DFT results

We ran r²SCAN+rVV10 on Rh3In in I4/mmm (on the lattice of Pd3In) and found that its density of states N(E) averaged over approximately EF ± 0.2 eV is 1.024 states/eV per atom and its average Fermi velocity is 1.808 10⁵ m/s. When monoclinic Ni4TeS3 in Pm, #6 is calculated with r²SCAN+rVV10, the density of states N(E) averaged over approximately EF ± 0.2 eV is 0.694 states/eV per atom. We ran HSE06 on monoclinic Pb2Cd2SSe3 in Pm, #6 (+3.6% shear strain between [001] and [010]) and found that its theoretical minimum direct energy gap is 1.141 eV, its strain energy is 2.089 meV atom⁻¹ and its σ_shear is 0.718 GPa. We ran LDA on orthorhombic TaMo5 in Cmmm, #65 and found that its density of states N(E) averaged over approximately EF ± 0.2 eV is 0.528 states/eV per atom. We ran SevenNet-l3i5 (machine-learned potential) on tetragonal ZrNiCuSi2 in I-4m2, #119 (+2.4% uniaxial strain along [100]) and found that its average volume per atom is 14.3 Å³/atom. We ran HSEsol on MgHf4Zn in P4/mmm and found that its theoretical E_gap is 0.00 eV. When tetragonal WMo2 in P4/mmm, #123 is calculated with rMS-RPBEl, the density of states N(E) averaged over approximately EF ± 0.2 eV is 0.513 states/eV per atom. When orthorhombic TlCu2Bi in Pmmn, #59 is calculated with optB86b-vdW (remark: doubtful: it includes the strain energy of another functional's geometry), the formation enthalpy is 0.16 eV atom⁻¹. We ran PBEsol on CsCu2F3 in Immm and found that its formation enthalpy is -1.41 eV atom⁻¹. When tetragonal Ba4SnP in P4/mmm, #123 is calculated with LDA, the density of states N(E) averaged over approximately EF ± 0.2 eV is 0.733 states/eV per atom. In experiments on Ba2ZnO3 (C2/c), the volume is 17.36 Å³/atom (diffraction). When monoclinic Ba2ZnO3 in C2/c, #15 is calculated with PBEsol, the average volume per atom is 17.0 Å³/atom. We ran r2SCAN on tetragonal CaSnP2 in I-42d, #122 and found that its density is 3.401 g cm⁻³, its mean NN distance is 2.593 Å, its lattice parameter along the a axis is 6.826 Å, its lattice parameter c is 9.251 Å and its ⟨dNN⟩ (P site, 2-fold coordination) is 2.499 Å. When InP (zincblende, F-43m) at ambient pressure is measured, the density is 4.78 g/cm³. We ran PBEsol on tetragonal indium phosphide in I4/m, #87 (at 2 GPa) and found that its lattice parameter along the a axis is 10.11 Å, its lattice parameter c is 3.198 Å, its density is 5.923 g cm⁻³, its mean NN distance is 2.544 Å, its shortest In nearest-neighbour distance is 2.844 Å and its distance from indium to the furthest atom in its first coordination sphere is 3.198 Å. We ran MACE-MPA-0 (machine-learned potential) on trigonal Nb3Co2Cu in P-3m1, #164 (-2% uniaxial strain along [11-20]) and found that its lowest zone-center optical phonon frequency (negative if imaginary) is 97.81 cm^-1. When Sr2GaSbO6 (tetragonal) is measured, the static permittivity is 12.7 (at 1 MHz). When Sr2GaSbO6 in I4/m is calculated with r²SCAN+D3(BJ), the static dielectric constant is 16.8. We ran r²SCAN+D4 on triclinic Al5Ga3O12 in P1, #1 and found that its static dielectric constant is 13.3. When monoclinic Sc2Cu2S2TeSe in Cm, #8 is calculated with HSE06, the theoretical E_gap is 1.20 eV. When monoclinic HfZrS2Se2 in Cm, #8 (+3% uniaxial strain along [010]) is calculated with N12, the theoretical E_gap is 0.69 eV. We ran PBEsol on V3Cu2 in I4/mmm and found that its elastic modulus C33 is 299.9 GPa, its elastic modulus C44 is 67.09 GPa, its ν_VRH is 0.332, its longitudinal wave speed cL in a polycrystal is 6.174 km/s, its polycrystalline transverse sound velocity is 3.099 km/s and its ΘD (elastic) is 447.9 K. We ran optB88-vdW on CdI2-type silicon disulfide (+1% uniaxial strain along [11-20]) and found that its theoretical minimum direct energy gap is 1.926 eV. We ran r²SCAN+D3(BJ)-ATM on orthorhombic MgCdZn2S4 in Amm2, #38 and found that its average volume per atom is 21.5 Å³/atom. When rhombohedral Sr4Ga2Al in R-3m, #166 is calculated with SevenNet-0 (machine-learned potential) (remark: without LO-TO splitting), the top zone-centre optical mode is 150 cm^-1. We ran rSCAN on orthorhombic Sr2Cu2Ga in Immm, #71 and found that its density of states N(E) averaged over approximately EF ± 0.2 eV is 0.559 states/eV per atom. We ran PBEsol on cubic Ra2LaFeO6 in Fm-3m, #225 (remark: not the ground state) and found that its formation enthalpy is -2.43 eV atom⁻¹. We ran LDA on hexagonal InRuAs in P-62m, #189 (on the lattice of MgRuAs) and found that its density of states N(E) averaged over approximately EF ± 0.2 eV is 0.617 states/eV per atom. When H5NCl2 in Imm2 is calculated with HSE06+D3, the theoretical E_gap is 6.80 eV. When rhombohedral Sc2SnN in R-3m, #166 is calculated with SevenNet-0 (machine-learned potential), the Hill shear modulus is 42.22 GPa, the Hill Young's modulus EH is 114.9 GPa, the elastic modulus C11 is 216.7 GPa, the elastic modulus C12 is 117.8 GPa, the elastic modulus C13 is 105.5 GPa and the elastic modulus C33 is 163.5 GPa. We ran LDA on CaRuIrAs2 in I-4m2 and found that its average volume per atom is 17.7 Å³/atom. When orthorhombic MgZn3Se3Te in Pmm2, #25 is calculated with r²SCAN+rVV10, the theoretical E_gap is 1.67 eV. When rhombohedral AuPd2Sn2Sb in R-3m, #166 is calculated with r²SCAN+SOC, the average volume per atom is 21.8 Å³/atom. We ran HSE06 on trigonal Al3AsSb2 in P3m1, #156 (at 1 GPa) and found that its average volume per atom is 26.7 Å³/atom. When tetragonal SrNi2As2 in I4/mmm, #139 (+1.5% biaxial strain in the (100) plane) is calculated with MACE-MPA-0 (machine-learned potential), the average volume per atom is 18.4 Å³/atom.